Computed values

At the SevenNet-0 (machine-learned potential) level, trigonal LaAgCdSb2 (P3m1, #156) (+3% shear strain between [11-20] and [1-100]) shows a lowest zone-centre optic mode frequency (negative when imaginary) of 44.37 cm^-1. According to mBEEF, tetragonal Zr8Fe3Ni (P422, #89) has a formation energy from the elements of -0.15 eV/atom. According to DFT-r2SCAN, rhombohedral In4AsBi3 (R3m, #160) (on the lattice of Ga4AsBi3) has an average distance from each atom to its closest neighbor of 2.654 Å and an average distance from the In site to its 4 nearest neighbors of 2.685 Å. At the DFT-PBEsol level, CdHg2Zn2Te5 (R3m) shows a formation energy from the elements of -0.27 eV/atom. According to r2SCAN+SOC, beta-WB (Cmcm, #63) (+0.5% uniaxial strain along [001]) has a volume of 10.4 Å3/atom. In experiments on unstrained WB (I41/amd), the volume is 10.27 Å³/atom (diffraction). According to DFT-PBEsol, rhombohedral ScInSSe (R3m, #160) has a lowest zone-centre optic mode frequency (negative when imaginary) of 49.54 cm^-1. At the DFT-HSE06 level, orthorhombic Ce2Fe3CoP4 (C222, #21) (remark: doubtful) shows a density of states N(E) averaged over approximately EF ± 0.4 eV of 0.425 states/eV per atom. According to rev-vdW-DF2, stannite-type Cu2ZnGeTe4 has a formation energy from the elements of -0.21 eV/atom. At the DFT-HSE06 level, tetragonal Sc3Al (I4/mmm, #139) shows a density of states N(E) averaged over approximately EF ± 0.2 eV of 0.450 states/eV per atom and a mean Fermi speed of 3.242 10⁵ m/s. According to DFT-r2SCAN, NiRhAl2 (P4/mmm) has a volume of 12.6 Å3/atom. At the DFT-PBEsol level, cubic FeNbF6 (Fm-3m, #225) (-0.5% biaxial strain in the (001) plane) shows a mass density of 3.452 g/cc, an average distance from each atom to its closest neighbor of 1.969 Å, a minimum distance from Fe to its nearest neighbors of 2.012 Å, a longest Fe–X distance (X = first-shell neighbor) of 2.036 Å and an out-of-plane strain normal to (001) of 0.201 %. According to DFT-r2SCAN, GeSi10C (P3m1) (-2% biaxial strain in the (0001) plane) (remark: without LO-TO splitting) has a highest phonon wavenumber at q = 0 (without LO–TO splitting) of 736 cm^-1. At the DFT-PBEsol level, TaPtSi (P63mc) shows a lowest zone-centre optic mode frequency (negative when imaginary) of 86.40 cm^-1. At the N12 level, tetragonal NdTeSe2O (P4/nmm, #129) shows a computed band gap of 0.00 eV. According to DFT-HSE06, trigonal Sc3GaO6 (P-3m1, #164) has a formation energy from the elements of -3.09 eV/atom. At the DFT-HSE06 level, monoclinic ScCuSnS3 (P21/m, #11) (on the lattice of YCuSnS3) shows a computed band gap of 1.71 eV.